Calculated properties

Calculations on CdZnSeTe in I212121 with HSE06 yield a calculated largest spacing between adjacent energy levels near the Fermi level of 1.704 eV and a calculated energy of the lowest unoccupied state relative to the highest occupied state of 1.704 eV.
With PET-OMat-S (machine-learned potential), we obtain for VRu3Ge2 in #123 a bulk modulus B0 of 213 GPa.
Calculations on ZrHfO4 in I41/a with MACE-MPA-0 (machine-learned potential) yield an elastic stiffness constant C11 of 450.0 GPa, an elastic stiffness constant C12 of 114.6 GPa, an elastic stiffness constant C13 of 58.74 GPa, an elastic stiffness constant C33 of 269.8 GPa and an elastic stiffness constant C44 of -6.62 GPa.
With r2SCAN+D3(BJ), we obtain for Pd8Zn2P in #123 a density of electronic states g(E) within roughly 0.4 eV on either side of the Fermi level of 0.620 states/eV per atom.
Calculations on MgFe4Sn6(100) in #121 (slab thickness = 9.8 Å) with BEEF-vdW (remark: doubtful) yield a spin polarisation of the electronic states near the Fermi level of -26.56 %.
Calculations on MgNi3(0001) in #194 (slab thickness = 4.1 Å) with PBEsol yield an E_vac − EF of 4.22 eV.
With BEEF-vdW, we obtain for Hf substituting for Ca (next to 6 As and 6 Cu) in Ca3Cu2Ni2As4 in P-3m1 (1 in 9) (remark: doubtful: it includes the strain energy of another functional's geometry) a ΔE_sub of 1.68 eV.
With r2SCAN+rVV10, we obtain for a nanosheet of SnMoSe3Te in #6 (2L) (remark: doubtful) an E_vac − EF of 5.59 eV.
Calculations on a neutral Pd vacancy (site 4 of 4) in Y2TiPd9 in P4/mmm (24-atom cell) with BLYP yield a density of electronic states g(E) within roughly 0.4 eV on either side of the Fermi level of 0.347 states/eV per atom.
With r²SCAN, we obtain for arsenic at the antimony position (As_Sb) (8-fold site) in NaInSb in #1 (site fraction 1/12) a calculated energy of the lowest unoccupied state relative to the highest occupied state of 0.151 eV.
Calculations on rock-salt NpN with PBEsol+D4 yield a density of electronic states g(E) within roughly 0.4 eV on either side of the Fermi level of 1.938 states/eV per atom, a spin polarisation of the electronic states near the Fermi level of 67.80 % and a largest atomic spin magnetic moment of 2.269 Bohr magnetons. As measured, NpN (Fm-3m) has an ordered moment of 1.4 μB (polycrystal, for Np).
With vdW-DF3-opt2, we obtain for the (100) surface of In2PSb in C2 (17.5 Å film) an E_vac − E_VBM of 4.88 eV.
Calculations on the (110) surface of Rb2LiAlH6 in Fm-3m (5.6 Å film) with HISS (remark: doubtful: it includes the strain energy of another functional's geometry) yield a surface energy σ of 0.34 J/m2.
Calculations on the (110) surface of Ag3Al7 in C2/m (8.7 Å film) with r²SCAN yield a mean nearest-neighbour distance of 2.723 Å, a distance between the top and bottom atomic planes of the slab of 7.666 Å and a closest atom–atom distance of 2.694 Å.
With PBEsol, we obtain for Hf2MnIr in #123 (remark: without LO-TO splitting) a highest Γ-point phonon frequency of 230 cm-1.
Calculations on a neutral aluminum vacancy (V_Al) (7-fold site) in CaFe2Al3 in #63 (24-atom cell, μi = μi(pure element)) with HSE06 (remark: doubtful: it includes the strain energy of another functional's geometry) yield an E_form of 1.85 eV.
Calculations on xenotime HoPO4(110) (slab thickness = 4.9 Å) with r2SCAN+SOC (remark: doubtful: differences from other cells or methods may come from unequal k-meshes, smearings or other settings) yield a maximum absolute local orbital moment of 1.018 Bohr magnetons.
Calculations on WPt4 in #12 with r²SCAN yield a density of electronic states g(E) within roughly 0.4 eV on either side of the Fermi level of 0.789 states/eV per atom.
Calculations on ScRu2Bi(110) in #225 (slab thickness = 9.1 Å) with HSE12s+SOC yield an E_vac − EF of 3.91 eV.
Calculations on K2SrCd2O4 in #12 with r²SCAN yield an average volume per atom of 18.7 Å³/atom.
Calculations on Zn2Si2P3Sb in #5 with PBEsol yield a formation energy per atom of -0.19 eV/atom.
Calculations on Sc5CO5(100) in #12 (slab thickness = 14.2 Å) with AM05 yield a density of electronic states g(E) within roughly 0.2 eV on either side of the Fermi level of 0.348 states/eV per atom.
Calculations on a neutral Ga vacancy (site 3 of 4) in La2AgGa10 in C2/m (26-atom cell) with PBEsol yield a density of electronic states g(E) within roughly 0.4 eV on either side of the Fermi level of 0.335 states/eV per atom.
Calculations on HgAsP in #160 with v2-sregTM (remark: doubtful: the gap is so narrow that the bands may be crossed or inverted) yield a calculated bandgap of 0.13 eV.
Calculations on Nb12CS15 in #6 with HSE06 yield a calculated energy of the lowest unoccupied state relative to the highest occupied state of 0.000 eV.
With HSE06, we obtain for TaFeGe(11-20) in #186 (slab thickness = 6.1 Å) (remark: doubtful) an E_vac − EF of 4.56 eV.
Calculations on cobalt at the rhodium position (Co_Rh) in ScRhPtSn in #119 (site fraction 1/8) with HSE06 yield a density of electronic states g(E) within roughly 0.4 eV on either side of the Fermi level of 0.269 states/eV per atom, a spin polarisation of the electronic states near the Fermi level of 1.51 %, a total magnetic moment per cell of 1.929 Bohr magnetons and a largest atomic spin magnetic moment of 1.880 Bohr magnetons.
Calculations on Pd3AgCu2 in P-3m1 with PBEsol yield a formation energy per atom of -0.07 eV/atom.
With MVS, we obtain for a neutral In interstitial in In5GaS8 in I-4 (28-atom cell) a density of electronic states g(E) within roughly 0.4 eV on either side of the Fermi level of 0.222 states/eV per atom.
With r2SCAN+D3(BJ)-ATM, we obtain for C substituting for Si in Ti2Si in I4/mcm (1 in 8) a density of electronic states g(E) within roughly 0.4 eV on either side of the Fermi level of 0.564 states/eV per atom.
Calculations on a neutral tellurium-on-antimony antisite defect (Te_Sb) in a sheet of SnBiSbTe4 (28-atom cell, μi = μi(pure element)) with PET-OMat-S (machine-learned potential) yield an E_form of 0.85 eV.
With HSE06, we obtain for Y4P4Te3Se in #8 a calculated bandgap of 0.00 eV.